First-principles data

Within rigid-ion Morse (force field), trigonal Cu₂MgSiO₄ [P3̄m1, #164] (remark: without LO-TO splitting) is found to have a top zone-centre optical mode of 1090 cm⁻¹. In4GaNAs4 [I-4m2] was studied in PET-OMAD-S (machine-learned potential) (remark: without LO-TO splitting), where its top zone-centre optical mode equals 391 cm⁻¹. Within SevenNet-0 (machine-learned potential), TiTa7 [P2/m] (remark: without LO-TO splitting) is found to have a top zone-centre optical mode of 151 cm⁻¹. Within MACE-MPA-0+D3(BJ) (machine-learned potential), monoclinic In₇BP₆As₂ [Pm, #6] (remark: without LO-TO splitting) is found to have a top zone-centre optical mode of 519 cm⁻¹. Within SevenNet-0 (machine-learned potential), rhombohedral Rb₄LiF₅ [R3̄m, #166] (remark: without LO-TO splitting) is found to have a top zone-centre optical mode of 372 cm⁻¹. rhombohedral Ga₅Al₂N₇ [R3̄m, #166] was studied in PET-MAD-S 1.6 (machine-learned potential) (remark: without LO-TO splitting), where its top zone-centre optical mode equals 749 cm⁻¹. tetragonal Ba₂SrPbO [P4/mmm, #123] ((001) plane strained biaxially by +3.6%) was studied in PET-MAD-S 1.6 (machine-learned potential) (remark: without LO-TO splitting), where its top zone-centre optical mode equals 220 cm⁻¹. Within PBE, a two-dimensional crystal of MoS₂ (-2.4% in-plane biaxial strain) (remark: without LO-TO splitting) is found to have a top zone-centre optical mode of 469 cm⁻¹. Within SevenNet-0 (machine-learned potential), FeBi2SnO6 [R3] (remark: without LO-TO splitting) is found to have a top zone-centre optical mode of 597 cm⁻¹. Within MACE-MPA-0 (machine-learned potential), BaPbHfZrO6 [I-4] (remark: without LO-TO splitting) is found to have a top zone-centre optical mode of 750 cm⁻¹. rhombohedral Al₂PSb [R3m, #160] (lattice fixed to that of Al₂PAs) was studied in PET-OMat-S (machine-learned potential) (remark: without LO-TO splitting), where its top zone-centre optical mode equals 473 cm⁻¹. Within PBEsol, double perovskite Ba₂YNbO₆ (-1.5% axial strain in the [111] direction) (remark: without LO-TO splitting) is found to have a top zone-centre optical mode of 811 cm⁻¹. In experiments on unstrained Ba2YNbO6 (Fm-3m), the highest zone-centre phonon is 806 cm⁻¹ (powder, Raman). Within SevenNet-l3i5 (machine-learned potential), cubic perovskite CaTiO₃ (remark: without LO-TO splitting) is found to have a top zone-centre optical mode of 554 cm⁻¹. rock-salt TiN [Fm-3m] (+0.75% uniaxial strain along [110]) was studied in PET-OMAD-S (machine-learned potential) (remark: without LO-TO splitting), where its top zone-centre optical mode equals 538 cm⁻¹. InLiO [P4/mmm] (+1.5% biaxial strain in the (110) plane) was studied in PBEsol (remark: without LO-TO splitting), where its top zone-centre optical mode equals 369 cm⁻¹. Within PBE, 2H-GaSb (remark: without LO-TO splitting) is found to have a top zone-centre optical mode of 213 cm⁻¹. When GaSb (F-43m) is measured, the highest zone-centre phonon is 226 cm⁻¹ (by Raman scattering, on a bulk sample).